DFT results

Crystal  Space group  Case  Method  Remark  Electron affinity [eV]  measured
BN  P-6m2  2D sheet, 3 layers thick  DFT (LDA)  -  1.8  BN (cubic, F-43m): electron affinity -0.3 eV
GaAlN2  P3m1  (11-20) surface plane, 7.9 Å thin film  HSE06@PBE  -  3.3  -
monoclinic HfO2  P2_1/c  (001) surface plane, 5.2 Å thin film  DFT-PBE  doubtful: the cells may differ in a second way, such as a distortion that only some of them made, so their differences needn't come from the stated change  2.7  HfO2 (phase not stated): electron affinity 2.5 eV
In2GaAsP2  Cc  (010) surface plane, 6.2 Å thin film  DFT (LDA)  -  4.8  -
Al5GaSe6  -  sheet  DFT-PBE  doubtful  3.7  -
InP  -  (110) surface plane, 8.4 Å thin film  DFT (LDA)  -  4.3  electron affinity 4.4 eV ((110) face, derived from the photoelectric threshold)
Bi2Sb2SeTe5  Pm  2D sheet, 1-layer-thick film  HSE06@PBE  doubtful  4.2  -
Sn2Ge2SeS3  -  2D sheet  DFT (LDA)  doubtful  4.2  -
In3PAsSb  Cm  (010) surface plane, 4.4 Å thin film  DFT (LDA)  -  3.8  -
Cs4PBr  R-3m  (11-20) surface, 6.2 Å film  DFT-PBE  -  1.6  -
BiSb3Se4Te2  -  neutral Se vacancy (site 2 of 4) in a sheet, simulation box of 20 atoms  rev-vdW-DF2  -  4.7  -
orthorhombic tridymite (SiO2)  C222_1  (110) surface plane, 13.2 Å thin film  HSE06@PBE  -  4.4  SiO2 (phase not stated): electron affinity 0.9 eV
In2GaAs2Sb  P3m1  (11-20) surface, 4.3 Å film  DFT-PBE  -  3.7  -
Si3GeSn2  Imm2  (100) surface plane, hydrogen-terminated film, 8.2 Å thick  DFT-PBEsol  -  3.6  -
NaAuO2  C2/m  (100) surface plane, 6.0 Å thin film  DFT (LDA)  -  5.0  -
alpha-Ga2O3  R-3c  (0001) surface plane, 4.5 Å thin film  AM05  -  3.6  Ga2O3 (β): electron affinity 4 eV (bulk)
Sb2S3  -  2D sheet  DFT (r2SCAN)  -  4.0  -
Cs2O  R-3m  (11-20) surface, 6.4 Å film  DFT (r2SCAN)  -  1.3  Cs2O (R-3m): electron affinity 0.6 eV
zinc-blende CdTe  F-43m  (110) surface, 4.7 Å film  DFT-PBE  -  3.5  CdTe (cubic, F-43m): electron affinity 4.28 eV
MoSSe  P-3m1  2D sheet, 4 layers thick  HSE06@PBE  -  3.5  -
Mo3Se2S4  -  neutral S-on-Se antisite defect in a sheet, simulation box of 36 atoms  RPBE  doubtful  4.0  -
Ge4SSeTe2  Cm  (010) surface plane, 8.0 Å thin film  DFT-PBEsol  -  4.1  -
SnSi3  P3m1  (11-20) surface plane, hydrogen-terminated film, 10.0 Å thick  LAK  -  3.1  -
delta-CdI2O6  -  2D sheet, 2 layers thick  DFT (LDA)  -  3.4  -